First-principles data

MgZrRuRh (space group F4̄3m) | PBEsol | density of states within about 0.2 eV of the Fermi level: 0.594 states/eV per atom | mean Fermi velocity: 5.052 10⁵ m/s | shear modulus (Hill average): 74.16 GPa | Young's modulus (Hill average): 193.8 GPa | elastic constant C11: 266.5 GPa | elastic constant C12: 116.8 GPa
CaHN (space group Pnma), same cell size and shape as SrHN | GW (G0W0 from PBE) | calculated band gap: 2.94 eV
Li₂SrSe₂ (space group P3̄m1) | mBEEF | energy of formation: -1.75 eV/atom
ordered Mg₀.₅Zn₀.₅S₀.₅Se₀.₅ (space group P4/mmm) | MS-B86bl | calculated band gap: 0.00 eV
Cu₃SnTe₄ (space group I4̄2m) | LDA (remark: without LO-TO splitting) | top optical phonon: 200 cm-1
PdMn₃B₂ (space group Fmm2) | r²SCAN | density of states within about 0.2 eV of the Fermi level: 0.683 states/eV per atom | spin polarisation near the Fermi level: -46.65 % | largest spin moment on one atom: 3.296 μB
BaSrCaS₃ (space group C2/m) | WC (remark: doubtful: it includes the strain energy of another functional's geometry) | energy of formation: -2.15 eV/atom
CsLiSnS₂ (space group C2/m) | PBEsol | volume: 27.8 Å³/atom
Ag₂O₃ (space group Fdd2) | HSE06 | lattice constant a: 10.43 Å | lattice constant b: 12.74 Å | lattice constant c: 3.818 Å | density: 6.901 g/cm³ | mean distance to the nearest neighbour: 1.958 Å | shortest distance from Ag to its first shell of neighbours: 1.935 Å; vs measured: a = 10.49, b = 12.869, c = 3.664 Å (diffraction, on the paper's own axes), density 7.084 g/cm³
Ga₃AlPN₃ (space group Pm) | PBEsol | density of states within about 0.4 eV of the Fermi level: 0.046 states/eV per atom | shear modulus (Hill average): 82.37 GPa | Young's modulus (Hill average): 208.7 GPa | highest zone-centre vibration of the computed cell: 673.0 cm⁻¹ | energy of mixing from Ga3AlN4 and Ga3AlP4 in the Pmm2 structure: 160.2 meV/atom | Poisson's ratio (Hill average): 0.267
Mg₄IrNiIn₂ (space group P6̄m2) | PBEsol | energy of formation: -0.22 eV/atom
Sr₃Bi₂Se₆ (space group R3̄m), [11̄00] axis strained uniaxially by -1.5% | MACE-MPA-0+D3(BJ) (machine-learned potential) | lowest optical phonon at the zone centre (negative if imaginary): 26.53 cm⁻¹
Zr₂SnS₆ (space group C2/m) | r2SCAN+rVV10+SOC | energy of formation: -1.41 eV/atom
HfVGa (space group P4/nmm) | HSE06 | density of states within about 0.4 eV of the Fermi level: 0.568 states/eV per atom
Ti5Ru (space group Cmmm), +2% uniaxial strain along [100] | CHGNet 0.3.0 (machine-learned potential) (remark: doubtful: it relaxed to a cell whose proportions differ from the given one's by over 8%) | energy relative to the unstrained cell: 1.199 meV/atom | uniaxial stress, positive in tension: 1.167 GPa
Pt₅In (space group P6̄2m), +1.6% equibiaxial strain in (0001) | PET-OMat-S (machine-learned potential) | volume: 16.6 Å³/atom